Crystal & Symmetry & System & measured & Theory & Remark & Volume [Å³/atom] \\
\hline
quicksilver & I4/mmm & - & Hg (P21/c): volume = 45.13 Å³/atom (diffraction) & MACE-MPA-0 (machine-learned potential) & doubtful: it relaxed to a cell whose proportions differ from the given one's by over 8% & 30 \\
Ga2YN3 & Cm & under an applied pressure of 5 GPa & - & PBE & - & 14 \\
ordered GaP0.75As0.25 & Amm2 & uniaxially strained by +0.75% along [100] & - & LDA & - & 20 \\
Sb2S2Te & I4/mmm & - & - & r2SCAN & - & 26 \\
ZrHfSiGeO8 & I-4m2 & uniaxially strained by -1.5% along [110] & - & PBE & - & 11 \\
Ga2PBi & R3m & - & - & LDA & - & 25 \\
Zn2Ti & Fd-3m & input symmetry: R32, No. 155 & Zn2Ti (P63/mmc): volume = 15.19 Å³/atom (diffraction) & PET-OMat-S (machine-learned potential) & - & 15 \\
Sn3Pb2BaO9 & P4/mmm & - & - & optB88-vdW & - & 14 \\